La1 Ni4 Sc1 (space group F4̄3m, #216) by r2SCAN → volume 14.9 Å³/atom
Ag1 Hf2 Te4 (space group Pm, #6) by r2SCAN+rVV10 → volume 30.0 Å³/atom
Nb3 Se7 (space group P6₃/m, #176) by vdW-DF-cx → volume 21.4 Å³/atom
In1 K2 Sc3 Se6 (space group C2/m, #12) by r2SCAN → volume 25.9 Å³/atom
Al1 Co2 Mo1 (space group Fm3̄m, #225) by r2SCAN → volume 12.6 Å³/atom
ErRh₄B₄ (erbium rhodium boride) (space group Ccce, #68) by r2SCAN → volume 11.5 Å³/atom; vs measured: ErRh4B4 (P42/nmc): volume = 11.48 Å³/atom (diffraction)
LaAlN2 (space group P212121) by r2SCAN → volume 13.9 Å³/atom
Hg1 Zn2 (space group P3̄m1, #164) by r2SCAN → volume 17.9 Å³/atom
Be16 Mg7 Sb2 Te23 (space group P1, #1) by HSEsol → volume 25.4 Å³/atom
Al4 C9 Hf12 (space group C2/m, #12) by r2SCAN → volume 14.2 Å³/atom
Be3 Mg1 S4 (space group Pmn2₁, #31) by HSE06 → volume 16.2 Å³/atom
O8 Pb5 (space group R3̄m, #166) by HSE06 → volume 17.2 Å³/atom